Computed values

At the HSE06 level, Cu1 Na5 O2 S1 in P4/mmm, no. 123 shows a calculated band gap of 3.13 eV.

According to r2SCAN+rVV10, C1 Dy3 Pb1 in Pm-3m, no. 221 has a volume of 23.2 Å³/atom.

According to r²SCAN, Co1 P1 V1 in Pnma, no. 62 has a bulk modulus of 214 GPa.

At the r2SCAN+D3 level, Mg(HSO4)2·H2O in P2/c, no. 13 shows a volume of 10.4 Å³/atom. As measured, MgH4S2O9 (P21/c) has a volume of 10.22 Å³/atom (diffraction).

At the HSE06 level, cesium strontium trifluoride in Pm-3m, no. 221 shows a calculated band gap of 8.31 eV.

According to r²SCAN, Ge1 N1 Ta2 in P63/mmc, no. 194 has a volume of 13.9 Å³/atom.

At the r²SCAN level, Mg5CdSn3 in P3m1 shows a density of 4.21 g/cm³, an energy above competing phases of 12 meV/atom, a cohesive energy of 2.36 eV/atom and a states at Fermi level of 0.07 per eV per atom.

At the r²SCAN level, Ag1 As2 Cs1 Si1 in Cccm, no. 66 shows a formation energy of -0.37 eV/atom.